Computed values

Ge3S2Se4 (P3m1) | rVV10 | lowest optical phonon at the zone centre (negative if imaginary): 20.23 cm⁻¹
Al2As3Ga (I-4m2), at a pressure of 1 GPa | r2SCAN meta-GGA | change in volume: -1.281 %
LuTaS4 (P2/c) | r2SCAN meta-GGA | lowest optical phonon at the zone centre (negative if imaginary): 66.54 cm⁻¹
Ba2BiKO5 (Immm) | DFT (PBEsol) | bulk modulus: 75 GPa
Hf2In3Mg6Zr (C2/m) | HSE06 hybrid DFT | density of states within about 0.4 eV of the Fermi level: 0.358 states/eV per atom
HfIn2N4Zn (Pm) | HISS | volume: 14.3 Å³/atom
wolframite-type scandium tantalate, -3% strain along [010], no Poisson relaxation | r2SCAN meta-GGA | static permittivity: 21.8
Pd3Zn (I4/mmm) | r2SCAN-L | volume: 14.9 Å³/atom
Sc2Br4ICl (Cm) | vdW-DF2 (remark: doubtful) | mean electron mass: 1.74 m_e
L12 Pt3Sn | DFT-LDA | density of states within about 0.2 eV of the Fermi level: 0.308 states/eV per atom | mean Fermi velocity: 3.022 10⁵ m/s
CdHgMn2S3Se (Pm), cell parameters taken from Zn2CdHgS3Se | SCAN0 | largest spin moment on one atom: 4.524 μB
CuPt-ordered In0.5Ga0.5P (R3m), (10-10) plane strained biaxially by +3%, remaining dimensions unchanged | GFN1-xTB (tight binding) | energy relative to the unstrained cell: 21.21 meV/atom | mean in-plane stress, positive in tension: 4.380 GPa
BeLiO4V (I-4), (100)-plane biaxial strain: +0.75% | HSE06 hybrid DFT | calculated band gap: 5.28 eV
GeSe6SiSn2 (R3) | vdW-DF3-opt1 | volume: 24.5 Å³/atom
Ag3As11 (Cm), (001)-plane biaxial strain: +2% | r2SCAN meta-GGA (remark: doubtful: a label or description may not fit the structure that was computed) | mean in-plane stress, positive in tension: 1.337 GPa
Ca2PbWO6 (C2/m) | r2SCAN+rVV10 (remark: doubtful: the cell and its end members may not have kept one structure) | energy of mixing from Ca3WO6 and Pb3WO6 in the C2/m structure: 65.72 meV/atom
barium diselenide (C2/m) | DFT (PBEsol) (remark: doubtful: the k-mesh, or the interpolation on it, may be too coarse; without LO-TO splitting) | top optical phonon: 170 cm-1
CaPtGa6 (P4/mmm) | optB86b-vdW | density of states within about 0.2 eV of the Fermi level: 0.298 states/eV per atom
Mg3Hg2Se5 (I-4m2) | DFT (PBEsol) | calculated band gap: 0.57 eV
ordered Cd0.5Hg0.5S (R3m) | PBEsol+D3(BJ) | volume: 24.6 Å³/atom
H6IrNaPb (P3m1) | r2SCAN meta-GGA | volume: 11.8 Å³/atom
Al5PtZn (P4/mmm) | HISS | calculated band gap: 0.00 eV
Li2O (P42/mnm), -3.6% biaxial strain in the (110) plane | rigid-ion Morse (force field) | volume: 9.4 Å³/atom; vs observed: unstrained Li2O (Fm-3m): volume 8.22 Å³/atom (diffraction)
aluminum telluride (Cc) | DFT (PBEsol) | calculated smallest direct gap: 1.462 eV; vs observed: Al2Te3 (hexagonal, P63mc): band gap 2.3 eV